DFT results

With DFT (PBEsol), we obtain for Se incorporated on the Bi sublattice in InAlAsBi [R3m, rhombohedral] (14.3% Se doping) a lattice parameter a of 4.362 angstrom, a length of lattice vector c of 21.52 angstrom, a mean dopant–neighbour distance over the 4 closest atoms of 2.650 angstrom and a ΔV/V (per-atom volumes) of -1.100 %.
With rev-vdW-DF2, we obtain for WTaTe$_{4}$ [P$\bar{6}$m2, hexagonal] a lattice parameter a of 3.605 angstrom and a length of lattice vector c of 13.97 angstrom.
With DFT (PBE), we obtain for ordered Cd$_{0.5}$Zn$_{0.5}$O [Cm, monoclinic] (with +3% equibiaxial strain parallel to (10$\bar{1}$0) in the ordered crystal's frame) a lattice parameter a of 5.708 angstrom, a b lattice parameter of 3.520 angstrom and a length of lattice vector c of 6.120 angstrom.
With DFT (PBE), we obtain for Cd3HgTe4 [R3m] a lattice parameter a of 4.689 angstrom and a length of lattice vector c of 45.88 angstrom.
With DFT (r2SCAN), we obtain for Sb substituting for P in LiPF6 [R-3] (1 in 4) a lattice parameter a of 4.859 angstrom, a length of lattice vector c of 12.92 angstrom, a mean dopant–neighbour distance over the 6 closest atoms of 1.886 angstrom and a ΔV/V (per-atom volumes) of 5.890 %.
With DFT-LDA, we obtain for Co incorporated on the Ni sublattice in CaF2-type nickel disilicide (1-in-8 replacement) a lattice parameter a of 5.338 angstrom, a mean dopant–neighbour distance over the 8 closest atoms of 2.286 angstrom and a ΔV/V (per-atom volumes) of -1.124 %.
With DFT (PBE), we obtain for L10 PtZn [P4/mmm, tetragonal] a lattice parameter a of 2.875 angstrom and a length of lattice vector c of 3.538 angstrom. Experimentally, it has a = 2.864, c = 3.51 Å (diffraction).
Calculations on TaW3CN3 [P4mm] with DFT-LDA yield a lattice parameter a of 2.941 angstrom, a length of lattice vector c of 9.405 angstrom, a mass density of 16.06 g cm⁻³, a nearest-neighbor distance averaged over all atoms of 2.142 angstrom and a mean nearest-neighbour (NN) distance of tungsten for a coordination number of 6 of 2.208 angstrom.
With DFT (r2SCAN), we obtain for Cl substituting for O in ScYO3 [R3c] (8.33% Cl) a lattice parameter a of 5.643 angstrom, a length of lattice vector c of 15.05 angstrom, a mean dopant–neighbour distance over the 4 closest atoms of 2.692 angstrom and a ΔV/V (per-atom volumes) of 7.029 %.
Calculations on ordered ZnS$_{0.6}$Se$_{0.4}$ [R3m, rhombohedral] with DFT-LDA yield a lattice parameter a of 3.817 angstrom, a length of lattice vector c of 46.91 angstrom, a mass density of 4.891 g cm⁻³, a nearest-neighbor distance averaged over all atoms of 2.322 angstrom and a closest atom–atom distance of 2.292 angstrom.
Calculations on rutile zinc difluoride with DFT (r2SCAN) yield a lattice parameter a of 4.708 angstrom, a length of lattice vector c of 3.138 angstrom, a mass density of 4.937 g cm⁻³, a nearest-neighbor distance averaged over all atoms of 2.018 angstrom and a closest atom–atom distance of 2.018 angstrom. When ZnF2 (P42/mnm) is measured, a = 4.715, c = 3.131 Å and the density is 4.95 g/cm³ (tetragonal).
With DFT (PBEsol), we obtain for Ta$_{3}$Cu [Pm$\bar{3}$m, cubic] a lattice parameter a of 4.024 angstrom, a mass density of 15.46 g cm⁻³, a nearest-neighbor distance averaged over all atoms of 2.845 angstrom and a closest atom–atom distance of 2.845 angstrom.
Calculations on Si$_{8}$CGe$_{7}$ [Amm2, orthorhombic] with DFT (r2SCAN) yield a lattice parameter a of 3.821 angstrom, a b lattice parameter of 15.24 angstrom and a length of lattice vector c of 10.79 angstrom.
Calculations on Ge$_{11}$Si [P3m1, trigonal] with DFT (PBEsol) yield a lattice parameter a of 4.006 angstrom and a length of lattice vector c of 19.61 angstrom.
With DFT (PBE), we obtain for Te substituting for P in CoP3 [Im-3] (4.17% Te) a lattice parameter a of 7.787 angstrom, a mean dopant–neighbour distance over the 4 closest atoms of 2.454 angstrom and a ΔV/V (per-atom volumes) of 2.705 %.
With DFT (PBEsol), we obtain for W incorporated on the Re sublattice (site 3 of 3) in Re$_{7}$B$_{3}$ [P6$_{3}$mc, hexagonal] (3.57% W doping) a lattice parameter a of 7.489 angstrom, a length of lattice vector c of 4.892 angstrom, a mean dopant–neighbour distance over the 2 closest atoms of 2.278 angstrom and a ΔV/V (per-atom volumes) of 0.225 %.
Calculations on Al incorporated on the Zn sublattice (site 2 of 2) in MgZn$_{5}$O$_{6}$ [P31m, trigonal] (1-in-15 replacement) with DFT (PBE) yield a lattice parameter a of 5.686 angstrom, a length of lattice vector c of 5.291 angstrom, a mean dopant–neighbour distance over the 4 closest atoms of 1.815 angstrom and a ΔV/V (per-atom volumes) of -0.138 %.
Calculations on zirconium dioxide [P4$_{2}$/nmc, tetragonal] with DFT (r2SCAN) yield a lattice parameter a of 3.603 angstrom and a length of lattice vector c of 5.226 angstrom. When it is measured, a = 3.592, c = 5.179 Å (diffraction).
Calculations on AgAl [R$\bar{3}$m, rhombohedral] with DFT (PBE) yield a lattice parameter a of 2.964 angstrom, a length of lattice vector c of 13.34 angstrom, a mass density of 6.618 g cm⁻³, a nearest-neighbor distance averaged over all atoms of 2.806 angstrom and a closest atom–atom distance of 2.806 angstrom.
Calculations on W incorporated on the Ti sublattice in Ta$_{3}$TiC$_{4}$ [Pm$\bar{3}$m, cubic] (25% W doping) with DFT (PBE) yield a lattice parameter a of 4.449 angstrom, a mean dopant–neighbour distance over the 6 closest atoms of 2.239 angstrom and a ΔV/V (per-atom volumes) of 0.143 %.
With rev-vdW-DF2, we obtain for S substituting for N (4-fold site) in AlBN2 [Cm] (1 in 16) a lattice parameter a of 5.848 angstrom, a b lattice parameter of 2.732 angstrom, a length of lattice vector c of 4.946 angstrom, an average nearest-neighbor distance at the doped site of 1.872 angstrom and a ΔV/V (per-atom volumes) of 4.704 %.
With DFT (PBEsol), we obtain for Si substituting for C (next to 3 Hf and 3 Ti) in Ti3Hf2C2N3 [Cm] (16.7% Si) a lattice parameter a of 10.33 angstrom, a b lattice parameter of 3.128 angstrom, a length of lattice vector c of 7.702 angstrom, a mean dopant–neighbour distance over the 6 closest atoms of 2.390 angstrom and a ΔV/V (per-atom volumes) of 3.762 %.
Calculations on P incorporated on the S sublattice in 1T-SnSSe (1-in-9 replacement) with r2SCAN+D3(BJ) yield a lattice parameter a of 3.767 angstrom, a length of lattice vector c of 5.874 angstrom, a mean dopant–neighbour distance over the 3 closest atoms of 2.606 angstrom and a ΔV/V (per-atom volumes) of -2.247 %.
Calculations on In incorporated on the Cd sublattice in cubic perovskite cesium cadmium fluoride (1-in-7 replacement) with DFT (PBEsol) yield a lattice parameter a of 4.478 angstrom and a ΔV/V (per-atom volumes) of 1.050 %.